DFT results

Within r²SCAN+rVV10, zinc-blende GeC in F-43m is found to have a heat of formation of 0.3 eV per atom.
trigonal intermetallic WMo₂ in #164 (+3.6% biaxial strain in the (0001) plane) was studied in PBEsol, where its lowest optical-branch frequency at the BZ center (negative for an imaginary mode) equals 155.2 cm⁻¹.
1T-HfSe₂ (+1.5% biaxial strain in the (0001) plane) was studied in PBE+D3(BJ), where its lowest optical-branch frequency at the BZ center (negative for an imaginary mode) equals 96.93 cm⁻¹.
Within PBEsol, tetragonal Mg5 S3 Se2 in #119 is found to have an atomic volume of 24 Å3/atom.
orthorhombic tungsten titanium oxide WTiO₄ in #65 was studied in r2SCAN (remark: doubtful: it includes the strain energy of another functional's geometry), where its heat of formation equals -2.6 eV per atom.
Within PBE, rhombohedral BaTiO₃ (-1.2% biaxial strain in the (0001) plane) is found to have an electron effective mass of 1.22 m_e. Measurements on unstrained BaTiO3 (P4mm) find an electron mass of 6.5 m_e.
cubic cadmium zinc indium oxide CdZnIn₄O₈ in #216 (-1% biaxial strain in the (110) plane) was studied in MACE-MPA-0 (machine-learned potential), where its atomic volume equals 14 Å3/atom.
Within PBEsol, hexagonal magnesium cobalt silicide MgCo₆Si₆ in #191 is found to have a mass density of 6.032 g/cm³, a mean nearest-neighbor separation of 2.338 Å, an a-axis length of 4.846 Å, a cell length c of 7.398 Å and a mean first-shell distance at the Si site of 2.390 Å.
Within PBEsol, orthorhombic intermetallic Mn₅FeSn₂ in #38 (+2% uniaxial strain along [010], other dimensions held) is found to have a mean nearest-neighbor separation of 2.489 Å, a shortest center-to-vertex distance in the Sn coordination polyhedron of 2.699 Å and a longest Sn–neighbour distance in the first coordination sphere of 2.742 Å.
Within MACE-MPA-0 (machine-learned potential), ZrTiN2 in P2/m (+1.2% uniaxial strain along [001]) is found to have an atomic volume of 11 Å3/atom.
NaCuSe in P4/nmm was studied in LDA, where its G_Hill equals 24.36 GPa, its isotropic Young's modulus in the Voigt–Reuss–Hill (VRH) scheme equals 63.19 GPa, its C11 equals 104.9 GPa, its C12 equals 19.24 GPa, its C13 equals 35.47 GPa and its C33 equals 78.30 GPa.
orthorhombic intermetallic LuVIn in #42 was studied in PBEsol, where its atomic volume equals 21 Å3/atom.
A sheet of WTe2 was studied in PBE, where its density of states within about 0.4 eV of the Fermi energy equals 0.221 states/eV per atom.
tetragonal As1 Hg1 P1 Zn2 in #99 was studied in PBEsol, where its density of states within about 0.2 eV of the Fermi energy equals 0.423 states/eV per atom.
Within revPBE, tetragonal lithium chromium indium fluoride LiCr₂InF₈ in #97 (spins ferromagnetic) (remark: doubtful: it includes the strain energy of another functional's geometry) is found to have a heat of formation of -2.3 eV per atom.
MoSSe in P-6m2 (-2.4% uniaxial strain along [1-100]) was studied in CHGNet 0.3.0+D3(BJ) (machine-learned potential), where its lowest optical-branch frequency at the BZ center (negative for an imaginary mode) equals 18.62 cm⁻¹.
monoclinic intermetallic Ag₂CuIn₃Sn₂ in #6 was studied in WC (remark: doubtful: it includes the strain energy of another functional's geometry), where its heat of formation equals 0.0 eV per atom.
rhombohedral Ge1 N2 Zn1 in #160 (at 5 GPa) was studied in PBEsol, where its atomic volume equals 11 Å3/atom. In the lab, Ge1 N2 Zn1 (Pna21) at ambient pressure shows a volume of 11.40 Å³/atom (diffraction).
rhombohedral N1 Si1 Ta1 Zr1 in #160 was studied in r2SCAN, where its heat of formation equals -0.8 eV per atom.
Within PBEsol, rhombohedral intermetallic CaLa₂HfZn₄ in #166 is found to have an atomic volume of 23 Å3/atom.
Within GFN1-xTB (tight binding), SiGe in P-6m2 (-1% uniaxial strain along [11-20]) is found to have a lowest optical-branch frequency at the BZ center (negative for an imaginary mode) of 61.85 cm⁻¹.
orthorhombic intermetallic Au₃Ag₃Bi₂ in #25 was studied in PBEsol, where its mass density equals 13.57 g/cm³, its mean nearest-neighbor separation equals 2.867 Å, its a-axis length equals 3.236 Å, its b-axis lattice constant equals 9.216 Å, its cell length c equals 5.467 Å and its Bi-site bond length averaged over the 12 nearest neighbours equals 3.153 Å.
HfTiI8 in P2 was studied in PBE+D3(BJ), where its atomic volume equals 38 Å3/atom.
Within PBE, rhombohedral intermetallic FePd in #166 is found to have a net magnetization of 1.6 μ_B/atom. In experiments on Fe0.5Pd0.5 (alloy, Fm-3m), the saturation moment per atom is 1.604 μB.